{"formula": "sulvanite Cu3VS4", "sg": "P-43m", "xc": "DFT (r2SCAN)", "average volume per atom [Å^3/atom]": 19.4, "expt.": "volume = 19.59 Å³/atom (diffraction)"}
{"formula": "Bi8MnIr7O32", "sg": "P1", "xc": "r2SCANh", "calculated density [g/cc]": 9.96, "energy relative to competing phases [meV per atom]": 55}
{"formula": "Ga2Ti5N3", "sg": "R-3m", "case": "dilute-limit Cu incorporation", "xc": "DFT (r2SCAN)", "dissolution energy of copper [eV]": 0.42, "enthalpy of solution of Cu at saturation [eV]": 0.42, "change in crystal volume on incorporating a single copper impurity [Å^3]": -0.9, "excess of the dissolution enthalpy at saturation over its element-referenced value [eV]": 0.00}
{"formula": "Rb2(SH)Br", "sg": "P21/m", "xc": "r2SCAN+rVV10", "enthalpy of formation [eV atom⁻¹]": -1.34}
{"formula": "SrZnAsF", "sg": "P4/nmm", "xc": "hybrid DFT (HSE06)", "average volume per atom [Å^3/atom]": 19.4}
{"formula": "Nb2C", "sg": "P-3m1", "case": "H_i defect", "xc": "DFT (r2SCAN)", "interstitial hydrogen binding energy [eV]": 0.64, "relaxation volume of one H interstitial [Å^3]": 2.1, "change in total magnetic moment of the cell on adding one H atom [μ_B]": 0.00}
{"formula": "hexagonal Laves phase ZrOs2", "case": "(10-12) facet", "xc": "DFT (r2SCAN)", "WF [eV]": 4.09}
{"formula": "Mg4VO5", "sg": "C2/m", "xc": "r2SCAN+U", "bulk modulus [GPa]": 170}
{"formula": "Fe5CoGa2", "sg": "P-4m2", "case": "(210) surface", "xc": "DFT (r2SCAN)", "specific surface energy [J/m^2]": 2.20}
{"formula": "Ca3Au2Bi2", "sg": "Cmmm", "xc": "DFT (r2SCAN)", "net magnetization [Bohr magnetons per atom]": 0.00}
{"formula": "Pb2As2Te5", "sg": "P-3m1", "case": "V_As⁰ defect, As-rich conditions", "xc": "r2SCAN+rVV10", "E_f [eV]": 0.55}
{"formula": "LiPd2Be", "sg": "Fm-3m", "case": "(110) facet", "xc": "DFT (r2SCAN)", "specific surface energy [J/m^2]": 1.46}
{"formula": "MgZr", "sg": "P4/mmm", "xc": "DFT (r2SCAN)", "degree of elongation of the equilibrium particle shape": 1, "flatness of the equilibrium crystal shape": 1.1, "dominant facet family's share of the equilibrium crystal shape (ECS) area [%]": 31, "Wulff-shape surface energy Σγ_hkl A_hkl/ΣA_hkl [J/m^2]": 1.424, "formation energy of a 5 nm nanoparticle [eV atom⁻¹]": 0.322, "Wulff shape sphericity Ψ": 0.97}
{"formula": "Fe3Al3Sn2", "sg": "P-1", "case": "(10-1) surface, slab: large", "xc": "RPBE", "E_ads(N) from RPBE [eV]": -0.48, "E_ads(O) from RPBE [eV]": -1.02, "nitrogen adsorption energy minus oxygen adsorption energy calculated with the RPBE functional [eV]": 0.547}
{"formula": "ZrTiInN", "sg": "P-3m1", "case": "V_Zr⁰ defect, Zr-rich conditions", "xc": "DFT (r2SCAN)", "E_f [eV]": 2.83}
{"formula": "Ba2Nb2O7", "sg": "Cmcm", "xc": "DFT (r2SCAN)", "depth of the hole polaron level [eV]": 2.35, "hole self-trapping energy [eV]": 0.69}
{"formula": "CdBe2Se3", "sg": "Fdd2", "xc": "HISS", "computed Eg (HISS) [eV]": 3.79, "computed HISS minimum direct gap minus fundamental gap [eV]": 0.00}
{"formula": "TaRhGa", "sg": "Pnma", "case": "(110) facet", "xc": "DFT (r2SCAN)", "specific surface energy [J/m^2]": 2.11}
{"formula": "HgBeTe2", "sg": "I-42d", "case": "K_Hg defect", "xc": "the study of a defect (r2SCAN+rVV10, against HSE06's band edges, with one trapped carrier's self-interaction removed)", "defect formation energy at mid-gap under the most favorable growth conditions [eV]": 1.33}
{"formula": "Ag2HgGeTe2S2", "sg": "C2", "xc": "r2SCAN+rVV10", "computed bandgap [eV]": 0.59}
{"formula": "face-centered cubic Tl", "case": "NSP calculation", "xc": "r2SCAN+rVV10", "calculated density [g/cc]": 11.80, "cohesive energy per atom [eV atom⁻¹]": 2.34, "Fermi-level density of states [per eV per atom]": 0.553, "expt.": "Tl (P63/mmc): cohesive energy = 1.87 eV per atom (sublimation energy); Tl (hcp, P63/mmc): density = 11860 kg/m³"}
{"formula": "Ca2ZnGa3", "sg": "Cm", "xc": "DFT (r2SCAN)", "average volume per atom [Å^3/atom]": 20.7}
{"formula": "Ag2HgSiSe4", "sg": "Pc", "case": "(230) surface", "xc": "r2SCAN+rVV10", "specific surface energy [J/m^2]": 0.36}
{"formula": "BaMg2Ge2", "sg": "I4/mmm", "xc": "DFT (r2SCAN)", "shear modulus G [GPa]": 40, "modulus of elasticity in tension [GPa]": 94}